DFT results

DFT (r2SCAN) run on Sc2O3 in P-3m1, (0001) surface, 5.6 Å film finished: ionization energy = 7.41 eV
DFT (r2SCAN) run on AlN(110) surface in F4̄3m, cubic, t_film = 15.5 Å finished: ionization energy = 5.84 eV; vs measured: AlN (P63mc): ionisation energy = 9.5 eV (air-exposed epitaxial film, unchanged after sputter and anneal, synchrotron ARUPS)
TPSS run on galena (PbS) in Fm3̄m, cubic, (001)-oriented surface, t_film = 14.8 Å finished: ionization energy = 4.22 eV; vs measured: PbS (Fm-3m): ionisation energy = 5 eV (photoemission threshold)
HSE06@PBE run on BiSbSeTe2 in R3m, sheet, 2 layers (remark: doubtful) finished: ionization energy = 5.09 eV
DFT-LDA run on 1T-SnSe₂, two-dimensional crystal, 2L finished: ionization energy = 6.09 eV
DFT (r2SCAN) run on GeSiO₄(001) surface in C2, monoclinic, t_film = 19.0 Å finished: ionization energy = 8.42 eV
hybrid DFT (HSE06) run on 3C-SiC(110) surface in F4̄3m, cubic, H-terminated 12.4 Å slab finished: ionization energy = 5.70 eV
HSE06@PBE run on zinc-blende GaP in F-43m, (110) surface, 13.5 Å film finished: ionization energy = 5.74 eV; vs measured: ionisation energy = 6.01 eV ((110) face)
revTPSS run on BAlP₂(112̄0) surface in R3m, rhombohedral, t_film = 5.3 Å finished: ionization energy = 4.55 eV
rev-vdW-DF2 run on 2H-MoTe₂ in P6₃/mmc, hexagonal, two-dimensional crystal, 3L finished: ionization energy = 4.95 eV; vs measured: MoTe2 (P63/mmc): ionisation energy = 4.9 eV ((0001) face, photoemission)
DFT (PBE) run on MgTiN₂(001) surface in Pnma, orthorhombic, t_film = 7.1 Å finished: ionization energy = 4.37 eV
DFT (PBE) run on ScInGa₂O₆(101̄0) surface in P3̄m1, trigonal, t_film = 11.5 Å finished: ionization energy = 6.31 eV